Simulation summary

compound; symmetry; case; theory; remark; net spin moment [Bohr magnetons per atom]; measured
NbCo3Ni2; P4/mmm; -; GAM; -; 1.0; -
L12 CrPt3; Pm-3m, cubic; under biaxial strain of +3% in the (110) plane; r²SCAN; -; 0.7; CrPt3 (Pm-3m): net moment = 0.63 μB/atom (from the magnetisation, on an annealed alloy)
tetragonal CoCu2Se4Sn; I-42m, tetragonal; -; vdW-DF-cx; -; 0.3; -
D03 Fe3Si; -; -; revTPSS; -; 1.3; saturation moment per atom = 1.2 μB (saturation magnetization)
rhombohedral C2LiNiO6; R-3, rhombohedral; -; rMS-RPBEl; -; 0.1; -
monoclinic Mn3NaO6; C2/m, monoclinic; -; r²SCAN; -; 0.8; -
monoclinic Co2Fe3Ni6Pd; Pm, monoclinic; -; LDA; -; 1.2; -
hexagonal MnSe; P6_3mc, hexagonal; -; PBEsol; not the ground state; 2.5; -
triclinic CoNi2Pt2Rh; P1, triclinic; in the RhCoNi2Ag2 lattice; r²SCAN; doubtful: it relaxed to a cell whose proportions differ from the given one's by over 8%; 0.9; -
tetragonal FrMnSb; P4/nmm, tetragonal; -; SCAN0; -; 0.0; -
orthorhombic Al2B2Mn3; Cmmm, orthorhombic; ferromagnetic (001) planes stacked antiferromagnetically; r²SCAN; -; 0.0; -
rhombohedral Ag2Co3Mo2; R3m, rhombohedral; in the Ti2Co3Ag2 lattice; PBEsol; -; 0.4; -
trigonal CrN4TiW2; P3m1, trigonal; P3m1 ordering, 4% unlike pairs; PBEsol; -; 0.0; -
FePt6Au; I4/mmm; on the lattice of FePt6Cu; PBEsol; -; 0.0; -
monoclinic AmS2; P2_1/m, monoclinic; -; PBEsol+SOC; not the ground state; 0.0; -
monoclinic CoRh2; Cm, monoclinic; 120° spin-spiral state; PBEsol; -; 0.0; -
Co3GeSi; Cmcm; -2.4% biaxial strain in the (001) plane; WC; -; 0.2; -
rhombohedral Al2Co3; R-3m, rhombohedral; -; MS0; -; 0.6; -
trigonal ordered Sr0.25Ca0.75Ni; P3m1, trigonal; -; BLYP; -; 0.0; -
orthorhombic NbO8Ti2V; Cmm2, orthorhombic; -; PBEsol; -; 0.2; -
cubic Co3PRh; Pm-3m, cubic; -; r²SCAN; -; 1.2; -
rhombohedral La2NiO6V; R-3, rhombohedral; external pressure of 1.5 GPa; HSE06; -; 0.1; -
tetragonal BrCl5Cs2Mn; I4mm, tetragonal; ferromagnetic alignment; r²SCAN; -; 0.3; -
orthorhombic CrHfNi6; Pmm2, orthorhombic; in the TaCrNi6 lattice; r²SCAN; -; 0.0; -